crystal; space group; case; functional; remark; atomic volume [Å³ per atom]; expt.
AlRuCrHf; F4̄3m, no. 216; -; GGA-PBEsol; -; 15.0; -
gallium antimonate; Pnc2, no. 30; -; GGA-PBEsol; -; 10.7; -
TaVCTe₂; P3m1, no. 156; -; r²SCAN+rVV10; -; 18.6; -
Co3PtCu; R3m; at 7.5 GPa; GGA-PBEsol; -; 11.5; -
N-niobium pentoxide; C2/m, no. 12; (001) plane strained biaxially by +2%; HSE; -; 14.4; unstrained Nb2O5 (C2/c): volume = 11.91 Å³/atom (diffraction)
MoV₃Ti₂; R3̄m, no. 166; -; TM; -; 15.2; -
SnZnSe; R3m, no. 160; -; r²SCAN; doubtful: it relaxed to a cell whose proportions differ from the given one's by over 8%; 33.7; -
AlAuTi₂; I4/mmm, no. 139; -; SCAN+rVV10; -; 15.8; -
Zr₄N₃; Cmmm, no. 65; (001) plane strained biaxially by +1.2%; r²SCAN; -; 14.1; -
InNi₄; Imma, no. 74; -; HSE03; doubtful; 13.0; -
ditungsten trinitride; P6₃/mmc, no. 194; +3.6% uniaxial strain parallel to [0001]; r²SCAN+D3(BJ); -; 11.5; -
PtRhFe; I4mm, no. 107; -; GGA-PBEsol; not the ground state; 13.3; -